- Rb2W2NCl5 in P4/mmm, #123: r2SCAN+U+rVV10 magnetic moment per atom 0.00 μB per atom
- Ba3Y2Cu2PtO10 in C2/m, #12: r2SCAN magnetic moment per atom 0.00 μB per atom
- alpha-vanadium oxysulfate in P4/n, #85: r2SCAN+rVV10 E_f -1.96 eV atom⁻¹; vs experimental value: VO(SO4) (phase not stated): formation enthalpy -1309 kJ/mol, or -1.938 eV/atom (298 K)
- EuO in Fm-3m: r2SCAN+rVV10 cell volume per atom 15.8 A^3/atom; vs experimental value: volume 17.01 Å³/atom (diffraction)